Calculated properties

## AuGaSeTe (P4/mmm)
MACE-MPA-0 (machine-learned potential) results
shear modulus (VRH average): 19.68 GPa
Hill-averaged Young's modulus: 52.29 GPa
Poisson's ratio ν_H in the Hill approximation: 0.328
aggregate compressional wave velocity V_P: 3.043 km/s
shear sound speed (polycrystalline): 1.539 km/s
elastic-constant Debye temperature T_D: 179.0 K

## HCrO2 (Pnma)
PBE results
remark: doubtful
max. atomic spin moment m_s: 2.413 Bohr magnetons

## Sr2TiPbO6 (P4/mmm)
PBEsol results
calculated density: 6.545 g cm⁻³
avg. NN distance r_NN: 2.147 Å
a-axis lattice constant: 5.718 Å
unit-cell parameter c: 4.084 Å
mean bond length between the Pb site and its 6 nearest neighbours: 2.093 Å

## lead zirconate (PbZrO3) (Amm2), -2% biaxial strain in the (001) plane
PET-OMat-S (machine-learned potential) results
V/N: 14.7 Å^3/atom
measured: unstrained PbZrO3 (Amm2): volume = 14.36 Å³/atom (diffraction)